DFT results

We ran MACE-MPA-0 (machine-learned potential) on SrCu3O4 [Cmmm] (-1% uniaxial strain along [010]) (remark: without LO-TO splitting) and found that its highest zone-center phonon is 518 cm-1.
We ran DFT (PBEsol) on YCd2Si2 [I4/mmm] (remark: without LO-TO splitting) and found that its highest zone-center phonon is 429 cm-1.
When Zn2CdMgO4 [Cmmm] ([010], [001] shear strain component = +0.75%) is calculated with N12 (remark: without LO-TO splitting), the highest zone-center phonon is 550 cm-1.
When SnCaO3 [R-3] (-3% uniaxial strain parallel to [11-20]) is calculated with MACE-MPA-0 (machine-learned potential) (remark: without LO-TO splitting), the highest zone-center phonon is 590 cm-1.
We ran DFT (PBEsol) on Si6GeCSn4 [C2] (remark: without LO-TO splitting) and found that its highest zone-center phonon is 582 cm-1.
When HgLaMg2P3 [P6_3/mmc] (+1.2% uniaxial strain parallel to [11-20]) is calculated with DFT (PBEsol) (remark: doubtful: differences from other cells or methods may come from unequal k-meshes, smearings or other settings; without LO-TO splitting), the highest zone-center phonon is 391 cm-1.
We ran r2SCAN meta-GGA on FeAsTe [P21/c] (-2% uniaxial strain along [010]) (remark: without LO-TO splitting) and found that its highest zone-center phonon is 332 cm-1.
We ran HSE06+D3(BJ) on 3R-NbS2 ([11-20], [1-100] shear strain component = +0.75%) (remark: without LO-TO splitting) and found that its highest zone-center phonon is 411 cm-1. As measured, unstrained NbS2 (3-layer polytype, R3m) has a highest zone-centre phonon of 450 cm⁻¹ (Raman spectroscopy).
When Ge2Sn4Se5Te [P3m1] (under biaxial strain of -1% in the (11-20) plane) is calculated with SevenNet-l3i5 (machine-learned potential) (remark: without LO-TO splitting), the highest zone-center phonon is 176 cm-1.
When L10 FeNi [P4/mmm] (-1.5% uniaxial strain parallel to [100]) is calculated with EAM (force field) (remark: without LO-TO splitting), the highest zone-center phonon is 504 cm-1.
When InSc2YN [P4/mmm] (+0.75% uniaxial strain parallel to [110]) is calculated with r2SCAN meta-GGA (remark: without LO-TO splitting), the highest zone-center phonon is 473 cm-1.
When PbPtLi2Sr [I4mm] is calculated with DFT (PBEsol) (remark: without LO-TO splitting), the highest zone-center phonon is 359 cm-1.